Computed values

At the TM level, trigonal Tl3ClBr2 [P-3m1] (remark: doubtful) shows a hole mass (harmonic mean over directions) of 0.409 m_e. According to HISS+SOC, rhombohedral NaLiSn2F6 [R3] (remark: doubtful) has a theoretical band gap of 5.52 eV. At the PBEsol level, hexagonal YAl2 [P6/mmm] (under biaxial strain of +1% in the (0001) plane) shows a lowest optical phonon at the zone centre (negative if imaginary) of 155.2 cm⁻¹. At the HSE06+D3(BJ) level, trigonal Re3SnS6Se2 [P3m1] shows a density of states within about 0.4 eV of the Fermi level of 0.420 states/eV per atom. At the rev-vdW-DF2 level, monoclinic SrCa4CdSe6 [C2/m] shows a volume of 26.6 Å³ per atom. According to HSE06, tetragonal Sr2AuO4 [I4/mmm] (with the lattice vectors of Sr2CuO4) has a theoretical band gap of 0.00 eV. At the HSE06+BSE level, KZn2BO3Cl2 [R32] (+1.5% biaxial strain in the (0001) plane, other dimensions held) shows a binding energy of the lowest direct exciton of 1.130 eV, an energy of the lowest bright exciton of 4.768 eV and a refractive index at 589 nm with excitons of 1.671. According to TASK, cubic AlB3N4 [P-43m] (+1.5% axial strain in the [111] direction) has a theoretical smallest direct gap of 4.666 eV. At the r2SCAN level, Y4Au3Li [P4/mmm] (+2.4% biaxial strain in the (001) plane) shows a volume of 24.4 Å³ per atom. At the rev-vdW-DF2 level, CaAgP [P63/mmc] shows an energy of formation of -0.78 eV per atom. At the r2SCAN level, trigonal KAgSiF6 [P312] (with the lattice vectors of RbAgSiF6) shows a mean distance to the nearest neighbour of 1.909 Å and a mean distance from the K site to its 6 nearest neighbours of 2.813 Å. According to PBEsol+U, orthorhombic Al2SiO5 [Cmcm] has a theoretical band gap of 5.70 eV. In the lab, Al2SiO5 (Pnma) shows a band gap of 9.1 eV (single crystal, XPS valence edge plus core-level electron energy loss onset). According to rVV10, NiSe2 [P-3m1] (+2.4% biaxial strain in the (0001) plane) has a volume of 19.4 Å³ per atom. As measured, unstrained NiSe2 (Pa-3) has a volume of 17.65 Å³/atom (diffraction). According to PBEsol, trigonal Sb2GaN2As [P3m1] (remark: doubtful: the gap is so narrow that the bands may be inverted) has a hole mass (harmonic mean over directions) of 0.315 m_e. According to r2SCAN, monoclinic Mg2Cd2Hg2TeS5 [C2] has a mean electron mass of 0.15 electron masses. According to r2SCAN, monoclinic Cu2Al2S3Te [C2] (under biaxial strain of +2.25% in the (100) plane) has a lattice constant a of 11.87 Å, a lattice constant b of 5.600 Å, a lattice constant c of 5.610 Å, a density of 4.055 g/cm³, a mean distance to the nearest neighbour of 2.332 Å and a shortest distance from S to its first shell of neighbours of 2.283 Å. According to DD-r2SCANH, tetragonal Sn3GeO8 [P-4m2] has a theoretical smallest direct gap of 4.749 eV. At the r2SCAN level, monoclinic Ga2AlB3N2P4 [Cm] (under biaxial strain of -0.75% in the (001) plane) shows a volume of 13.0 Å³ per atom. At the PBEsol level, Rb2P3N3 [Fmmm] shows a theoretical band gap of 0.20 eV. At the PBEsol level, orthorhombic ZrSi3CGe3 [Amm2] shows a lowest optical phonon at the zone centre (negative if imaginary) of -74.99 cm⁻¹. At the HSE06 level, Rh3PtAl4 [Pmmm] shows a theoretical band gap of 0.00 eV. According to r2SCAN+rVV10, monoclinic IrAgCu3 [Cm] (under biaxial strain of +2.4% in the (001) plane) has a density of states within about 0.2 eV of the Fermi level of 0.549 states/eV per atom. At the PBEsol level, rocksalt BaO (pressurized to 4 GPa) shows a volume of 19.7 Å³ per atom. At the LDA level, TaNb [Fd-3m] shows an energy of formation of 0.00 eV per atom.